Simulation summary

Task: estimate the HSE06 + spin-orbit coupling result for negative charge carriers (e⁻) in barium yttrium gallium sulfide (BaYGaS4) in No. 11.
Answer: Seebeck coefficient at 600 K and a carrier concentration of 1e+18 cm⁻³ -520 μV/K, Seebeck coefficient at 600 K and a carrier concentration of 1e+19 cm⁻³ -324 μV/K and Seebeck coefficient at 600 K and a carrier concentration of 1e+20 cm⁻³ -144 μV/K

Task: estimate the r2SCAN+rVV10 result for CrNbS5 in P21/m (at 600 K).
Answer: phonon frequency below which 50% of the heat is carried for a grain size of 100 nm 80 1/cm and phonon frequency below which 90% of the heat is carried for a grain size of 100 nm 164 1/cm

Task: estimate the r2SCAN result for Na3OCl in Pm-3m.
Answer: highest polar LO phonon frequency 478 1/cm

Q: What does r2SCAN+U give for iron chromium oxide (FeCr2O4) in No. 63?
A: The net magnetic moment μ is 0.00 μB per atom.
As measured, FeCr2O4 (Fd-3m) has a saturation moment per atom of 0.1143 μB (powder).

Q: What does r2SCAN+rVV10 give for samarium bromide (SmBr3) in No. 63?
A: The shortest Sm–Br distance is 2.87 Å.

Q: What does r2SCAN+rVV10 give for WTe2 in P-6m2 (at 300 K)?
A: The phonon thermal conductivity along the a axis is 29 W m-1 K-1, the lattice thermal conductivity along [010] is 29 W m-1 K-1 and the lattice thermal conductivity κ_l in the c direction is 0.95 W m-1 K-1.

Task: estimate the HSE06 result for holes in NdCuOTe in No. 129.
Answer: Seebeck coefficient at 300 K and a carrier concentration of 1e+18 cm⁻³ 581 μV/K, Seebeck coefficient at 300 K and a carrier concentration of 1e+19 cm⁻³ 384 μV/K, Seebeck coefficient at 300 K and a carrier concentration of 1e+20 cm⁻³ 194 μV/K and Seebeck coefficient at 300 K and a carrier concentration of 1e+21 cm⁻³ 51 μV/K

Q: What does r2SCAN give for CaGe4O9 in No. 5 (remark: signs depend on the cell's orientation)?
A: The electro-optical coefficient r22 is -3.09 pm/V, the electro-optical coefficient r61 is -1.74 pm/V, the electro-optical coefficient r41 is 0.89 pm/V, the electro-optical coefficient r32 is -0.87 pm/V, the electro-optical coefficient r12 is -0.46 pm/V and the electro-optical coefficient r63 is -0.33 pm/V.